Calculated properties

- TiMoSi2, (100) film, about 8 Å thick (on the ordered crystal's own axes): r2SCAN work function 4.3 eV
- C54-titanium disilicide (010), thickness t = 4.1 Å: LDA work function 4.4 eV [experiment: TiSi2 (Fddd): work function = 4 eV]
- Nb2CN (11-20) (space group P3m1, No. 156), thickness t = 8.2 Å: PBE work function 3.8 eV
- TiWRh2 (space group P4/mmm), (110) surface, 9.8 Å film: r2SCAN work function 4.3 eV
- rock-salt YN (space group Fm-3m), (110) surface, 8.7 Å film: LDA work function 3.0 eV
- FeCoB2 (100) (space group Pmn21, No. 31), thickness t = 7.5 Å: PBE work function 5.0 eV
- Co2PtNi2 (space group R3m), (11-20) surface, 3.9 Å film: PBE work function 4.3 eV
- CoFe, (110) film, about 10 Å thick, with Mo for the outermost Fe: PBEsol work function 4.6 eV
- HfMoN2 (space group P-6m2), (11-20) surface, 8.8 Å film: PBE work function 3.6 eV
- ZrTi5N6 (100) (space group C2/m, No. 12), thickness t = 6.4 Å: LDA work function 3.5 eV
- titanium tribromide (space group R-3, No. 148), 2D sheet, 2L: PBE+D3(BJ) work function 5.0 eV
- η-AuSn4 (space group Ccce), (001) surface, 6.4 Å film: PBEsol work function 4.1 eV
- rhombohedral bismuth (10-11) (space group R-3m, No. 166), thickness t = 7.4 Å: PBEsol (remark: doubtful) work function 4.3 eV [experiment: Bi (R-3m): work function = 4.17 eV (mean of literature values, contact potential)]
- VPtSSe3 (space group Pm, No. 6), 2D sheet, 2L: PBE+D3(BJ) work function 4.7 eV
- 4H-silver (0001) (space group P63/mmc, No. 194), thickness t = 4.7 Å: PBE work function 4.5 eV [experiment: Ag (phase not stated): work function = 4.43 eV (approximate, surface-state dependent, photoelectric effect)]
- ZrTi2C3 (10-10) (space group P-3m1, No. 164), thickness t = 11.0 Å: r2SCAN work function 4.0 eV
- body-centered cubic strontium (001), thickness t = 16.3 Å: r2SCAN work function 2.5 eV [experiment: Sr (Fm-3m): work function = 2.6 eV (value at 0 K)]
- Hf2TiCN2 (010) (space group Imm2, No. 44), thickness t = 11.3 Å: PBE work function 2.7 eV
- antifluorite diberyllium boride (111), thickness t = 13.2 Å: PBE work function 4.4 eV
- 2H-tantalum disulfide, 2D sheet, 2L: LDA work function 6.2 eV [experiment: TaS2 (P63/mmc): work function = 5.6 eV]
- MoFeAl (100) (space group I4mm, No. 107), thickness t = 4.2 Å: PBE (remark: doubtful) work function 3.7 eV
- HfZr2Ti3N6 (100) (space group C2/m, No. 12), thickness t = 4.7 Å: PBEsol work function 3.1 eV
- ScIn3C3 (space group P-6m2), (11-20) surface, 9.5 Å film: r2SCAN work function 3.5 eV
- CoNiGeSi (010) (space group Pmn21, No. 31), thickness t = 10.5 Å: PBE work function 4.5 eV
- CoCu (11-20) (space group P-6m2, No. 187), thickness t = 4.9 Å: PBE work function 3.8 eV
- Pt2InAs (100) (space group Pmn21, No. 31), thickness t = 3.7 Å: PBE work function 4.3 eV
- HfTi2 (space group C2/m), (100) surface, 10.6 Å film: PBE work function 3.4 eV
- VMoN2 (10-10) (space group P-3m1, No. 164), thickness t = 7.3 Å: LDA work function 4.8 eV
- fcc cobalt (110), thickness t = 4.9 Å: PBEsol work function 4.5 eV [experiment: Co (fcc, Fm-3m): work function = 5 eV]
- ordered Ta0.5Nb0.5P (11-20) (space group P-6m2, No. 187), thickness t = 9.9 Å: PBEsol work function 4.1 eV
- GaSnTe2 (110) (space group P4/mmm, No. 123), thickness t = 15.2 Å: rev-vdW-DF2 work function 4.8 eV
- gallium selenide, substitutional I impurity at the Se site in a sheet, substitution level 1/18: MS2 (remark: doubtful) work function 3.8 eV